DFT results

[r²SCAN+D3(BJ)] orthorhombic ordered Mg0.25Cd0.75Se0.5Te0.5 in Cmm2, Cl-on-Te substitution, 1 of 8 replaced: theoretical largest spacing between adjacent energy levels near the Fermi level = 1.204 eV, theoretical energy gap between occupied and unoccupied states = 0.000 eV
[HSE06 hybrid DFT] rhombohedral ordered GaP0.875As0.125 in R3: theoretical largest spacing between adjacent energy levels near the Fermi level = 0.696 eV, theoretical energy gap between occupied and unoccupied states = 0.696 eV
[r²SCAN+rVV10] trigonal InGeTe3 in P-31m: theoretical largest spacing between adjacent energy levels near the Fermi level = 0.726 eV, theoretical energy gap between occupied and unoccupied states = 0.726 eV
[LC-ωPBE] tetragonal zinc aluminum selenide in P-42m, Ga-on-Zn substitution, 1 of 8 replaced (remark: doubtful): theoretical largest spacing between adjacent energy levels near the Fermi level = 4.647 eV [experiment: undoped ZnAl2Se4 (I-4): band gap 3.52 eV (13 K, optical energy gap)]
[rSCAN] CdI2-type SiS2 in P-3m1, Mg substituting for Si, 11.1% Mg: theoretical largest spacing between adjacent energy levels near the Fermi level = 1.750 eV, theoretical energy gap between occupied and unoccupied states = 0.000 eV
[B3LYP] monoclinic antimony telluride iodide in C2/m, neutral Sb on the I site, 36-atom host supercell: theoretical largest spacing between adjacent energy levels near the Fermi level = 1.322 eV, theoretical energy gap between occupied and unoccupied states = 1.322 eV [experiment: undoped SbTeI (phase not stated): optical gap 1.25 eV (along c, E parallel to c)]
[GW (G0W0@r²SCAN)] MgSeO4 in I-4: theoretical largest spacing between adjacent energy levels near the Fermi level = 8.200 eV, theoretical energy gap between occupied and unoccupied states = 8.200 eV
[DD-r²SCANH] ScIn3GaN5 in R3m, neutral N vacancy (next to 1 Ga and 3 In), 30-atom cell: theoretical largest spacing between adjacent energy levels near the Fermi level = 1.318 eV, theoretical energy gap between occupied and unoccupied states = 0.000 eV
[HSE06 hybrid DFT] SrCa5S6 in C2/m, Bi substituting for S (site 1 of 2), 1 in 18: theoretical largest spacing between adjacent energy levels near the Fermi level = 1.177 eV, theoretical energy gap between occupied and unoccupied states = 0.649 eV, total spin magnetic moment of the cell = 1 μ_B, max. atomic spin moment m_s = 0.436 μ_B
[HSE06 hybrid DFT] monoclinic MgAl2GeN4 in Pm, S-on-N substitution (next to 1 Al, 1 Ge and 2 Mg), 1 of 16 replaced: theoretical largest spacing between adjacent energy levels near the Fermi level = 1.611 eV, theoretical energy gap between occupied and unoccupied states = 0.758 eV, total spin magnetic moment of the cell = 1 μ_B, max. atomic spin moment m_s = 0.137 μ_B
[HSE06 hybrid DFT] α-Cu3V2O8 in P-1, Ir substituting for V, 1 in 4 (remark: doubtful): theoretical largest spacing between adjacent energy levels near the Fermi level = 1.821 eV, theoretical energy gap between occupied and unoccupied states = 1.821 eV, total spin magnetic moment of the cell = 2 μ_B, max. atomic spin moment m_s = 0.758 μ_B [experiment: undoped Cu3V2O8 (P-1): band gap 2.18 eV (powder, diffuse reflectance)]
[HSE06 hybrid DFT] monoclinic Ag2CdSnSe4 in Pm, neutral Sn on the Cd site, 32-atom host supercell: theoretical largest spacing between adjacent energy levels near the Fermi level = 1.188 eV, theoretical energy gap between occupied and unoccupied states = 1.188 eV
[DD-r²SCANH] Mn2FeC6N6 in P-31m, neutral N vacancy, 30-atom cell (remark: doubtful): theoretical largest spacing between adjacent energy levels near the Fermi level = 3.354 eV, theoretical energy gap between occupied and unoccupied states = 3.354 eV, total spin magnetic moment of the cell = 3 μ_B, max. atomic spin moment m_s = 4.549 μ_B
[r²SCAN+rVV10] hexagonal potassium lithium sulphate in P6_3, P-on-O substitution (2-fold site), 1 of 24 replaced: theoretical largest spacing between adjacent energy levels near the Fermi level = 3.580 eV, theoretical energy gap between occupied and unoccupied states = 0.000 eV
[r²SCAN+rVV10] YInSnBr6 in P312: theoretical largest spacing between adjacent energy levels near the Fermi level = 3.017 eV, theoretical energy gap between occupied and unoccupied states = 3.017 eV
[HSE06 hybrid DFT] monoclinic ordered TiPtGe0.75Si0.25 in Cm, neutral Pt on the Ge site (site 1 of 3), 36-atom host supercell (remark: doubtful): theoretical largest spacing between adjacent energy levels near the Fermi level = 0.654 eV, total spin magnetic moment of the cell = 2 μ_B
[HSE06 hybrid DFT] Mg6TiO8 in Fm-3m, Na substituting for Mg, 1 in 24: theoretical largest spacing between adjacent energy levels near the Fermi level = 5.036 eV, theoretical energy gap between occupied and unoccupied states = 0.157 eV, total spin magnetic moment of the cell = 1 μ_B, max. atomic spin moment m_s = 0.130 μ_B
[HSE06 hybrid DFT] MgZn3S2Te2 in Pm: theoretical largest spacing between adjacent energy levels near the Fermi level = 1.661 eV, theoretical energy gap between occupied and unoccupied states = 1.661 eV
[HSE06 hybrid DFT] orthorhombic SrLuCuSe3 in Cmcm, Cd-on-Cu substitution, 1 of 6 replaced: theoretical largest spacing between adjacent energy levels near the Fermi level = 1.957 eV, theoretical energy gap between occupied and unoccupied states = 0.000 eV
[r2SCAN meta-GGA] trigonal Cd2HgSSe2 in P3m1, As-on-Se substitution (next to 1 Cd and 3 Hg), 1 of 8 replaced (remark: doubtful: the moment doesn't fit the electron count, so bands are partly filled on this k-mesh): theoretical largest spacing between adjacent energy levels near the Fermi level = 0.208 eV, theoretical energy gap between occupied and unoccupied states = 0.000 eV
[DFT (PBEsol)] Rb2ZnAsH in P21/m: theoretical largest spacing between adjacent energy levels near the Fermi level = 1.548 eV, theoretical energy gap between occupied and unoccupied states = 1.548 eV
[HSE06 hybrid DFT] trigonal ordered Hf0.4Zr0.2Ti0.4S2 in P3m1, Fe-on-Ti substitution (site 1 of 2), 1 of 6 replaced (remark: doubtful: the run may have ended in a false, metastable or unconverged electronic or spin state): theoretical largest spacing between adjacent energy levels near the Fermi level = 0.263 eV, theoretical energy gap between occupied and unoccupied states = 0.263 eV, total spin magnetic moment of the cell = 2 μ_B, max. atomic spin moment m_s = 2.880 μ_B
[r2SCAN meta-GGA] Sc2In2GaN5 in R-3m, neutral In-on-Sc antisite, 30-atom cell: theoretical largest spacing between adjacent energy levels near the Fermi level = 2.073 eV, theoretical energy gap between occupied and unoccupied states = 2.073 eV
[DD-r²SCANH] hexagonal Rb3OI in P6_3/mmc, neutral vacancy on the O sublattice, 30-atom host supercell (remark: doubtful): theoretical largest spacing between adjacent energy levels near the Fermi level = 2.003 eV, total spin magnetic moment of the cell = 0.000 μ_B